Cs2PbGe2Te4 (space group C2/m); HSE06; calculated bandgap energy: 0.99 eV
SrHOBr (space group P63mc), substitutional F on the O site (F_O), 1/8 substitution; r2SCAN; unit-cell parameter a: 4.248 Å; c lattice constant: 10.56 Å; mean shortest interatomic distance from the doping site: 0.988 Å; per-atom volume change ΔV/V0: 2.282 %
Pt3TiTeSe7 (space group Cm), nanosheet, number of layers: 1; rVV10 (remark: doubtful); electron affinity χ: 5.19 eV
Sc3Ru2Co, (110) film, about 9 Å thick ({110} on the underlying cubic axes); r2SCAN; calculated bandgap energy: 0.00 eV
Ba2AuSe (space group Cmcm); HSE06; electronic density of states near the Fermi level (within about 0.2 eV): 0.490 states/eV per atom
ZrTi2N3 (space group P-62c); MS0; formation energy: -1.44 eV/atom
Ag2ZnSiTe4 (space group I-42m), neutral vacant Te site (Va_Te), vs. pure elements, 32 atoms/cell; LDA (remark: doubtful: it includes the strain energy of another functional's geometry); energy of formation: 2.67 eV
Zr2InN, (11-20)-cut slab, approximately 10 Å thick, indexed in the ordered unit cell, with Al on the outermost In sites; HSE06; electronic density of states near the Fermi level (within about 0.2 eV): 0.349 states/eV per atom
Zr2GaB (space group R-3m); PBEsol; electronic density of states near the Fermi level (within about 0.4 eV): 0.541 states/eV per atom
zirconium diselenide (space group P-6m2), nanosheet, number of layers: 1; HSE03; ionization energy: 6.83 eV [experiment: ZrSe2 (P-3m1): ionisation energy 6.12 eV (single crystal, (001) face, photoemission)]
Ti3Sn (space group Pm-3m), substitutional Sc on the Ti site (Sc_Ti), 1/24 substitution; MACE-MPA-0 (machine-learned potential); substitution energy: 0.04 eV
MoO3-II (space group P21/m), P substituting for Mo, 25% P; HSE12 (remark: doubtful); calculated width of the largest electronic gap close to EF: 3.035 eV [experiment: undoped MoO3 (Pnma): band gap 2.9 eV (direct)]
Mg3S2Se (space group Cc), neutral vacant S site (Va_S) (site 2 of 2), cell size N_atoms = 48; HSE06; average outward displacement of the defect's nearest neighbors: -0.202 Å; largest atomic shift in the host crystal: 0.250 Å
Zr2Pd4ZnAl (space group P-3m1); PBEsol; formation energy: -0.75 eV/atom
CaAu3Sn3(010) slab (space group P21/m), 7.0 Å slab; vdW-DF2 (remark: doubtful: it includes the strain energy of another functional's geometry); surface energy γ: 0.33 J m-2
Zn4SnPbGe2As8 (space group C2); LDA (remark: doubtful: it includes the strain energy of another functional's geometry); formation energy: -0.08 eV/atom
BaSrCa4O6 (space group C2/m); WC (remark: doubtful); me*: 0.60 m₀
PdNi3Se6 (space group R3), neutral Se vacancy (site 2 of 2), 30-atom cell, from the pure elements; HSE06 (remark: doubtful: it includes the strain energy of another functional's geometry); energy of formation: 0.73 eV
EuIr2Si2(100) slab (space group I4/mmm), 8.1 Å slab; PBEsol; magnetic moment: 1.35 μB/atom
La2YPt4Ga3 (space group C222), Pb substituting for Ga (8-fold site), 1 in 9; MACE-MPA-0 (machine-learned potential) (remark: doubtful); substitution energy: 0.34 eV
L12 TiPt3 (space group Pm-3m), Zr substituting for Pt, 3.7% Zr; OFR2; electronic density of states near the Fermi level (within about 0.4 eV): 0.622 states/eV per atom
Co4Cu(10-11) slab (space group R-3m), 8.5 Å slab; MACE-MPA-0 (machine-learned potential); surface energy γ: 2.37 J m-2
Ag5Al3 (space group P-4m2); PBEsol; electronic density of states near the Fermi level (within about 0.4 eV): 0.264 states/eV per atom
Cs2ZnSi (space group Cmcm), neutral Cu interstitial (Cu_i), cell size N_atoms = 32; r2SCAN+D4; total magnetic moment per cell: 1 μB; largest single-site spin moment (m_max): 0.093 μB
MnFe5Ni4(110) slab (space group P4mm), 5.2 Å slab; HSE06; magnetic moment: 2.27 μB/atom
Zr4CoAg (space group P4/mcc), substitutional Nb on the Zr site (Nb_Zr), 1/16 substitution; SOGGA11; calculated energy gap between occupied and unoccupied states: 0.000 eV
In2GaBAs4 (space group Pmm2), substitutional S on the As site (S_As) (next to 2 B), 1/16 substitution; r2SCAN; substitution energy: -0.79 eV
Sn3ZnO4 (space group Amm2), substitutional Cd on the Zn site (Cd_Zn) (site 1 of 2), 1/4 substitution; rVV10; substitution energy: 0.43 eV
Mg4Sc5Au (space group P4/mmm), substitutional Mn on the Mg site (Mn_Mg) (8-fold site), 1/16 substitution; PBEsol; substitution energy: 0.10 eV
CaLaYAg (space group P4mm), (110) surface, 10.2 Å film; HSE06; vacuum work function: 2.94 eV
Ag2Ga2TeSe3 (space group P1); r2SCAN; calculated density: 5.734 g cm⁻³; mean NN distance: 2.471 Å; unit-cell parameter a: 7.182 Å; lattice parameter b: 7.377 Å; c lattice constant: 8.332 Å; average distance from Te to its 4 nearest neighbors: 2.719 Å
Cs2BiF6 (space group P-3m1), neutral vacant Cs site (Va_Cs), cell size N_atoms = 27; PBEsol (remark: doubtful: the average over energy may be far from the value at the Fermi level itself, and can even change the other way); electronic density of states near the Fermi level (within about 0.4 eV): 0.315 states/eV per atom